First-principles data

Within rev-vdW-DF2, Sr4SeSI4 (No. 12) is found to have a cell volume per atom of 37.6 Å³/atom.
β-gallium monosulfide was studied in PET-OMat-S+D3(BJ) (machine-learned potential), where its cell volume per atom equals 21.3 Å³/atom. As measured, it has a volume of 21.57 Å³/atom (diffraction).
ordered Sr0.5Ca0.5PdGa2Si (No. 5) was studied in r2SCAN, where its cell volume per atom equals 18.8 Å³/atom.
Ba3Zn4Ge2 (C2/m) was studied in PBEsol, where its cell volume per atom equals 26.7 Å³/atom.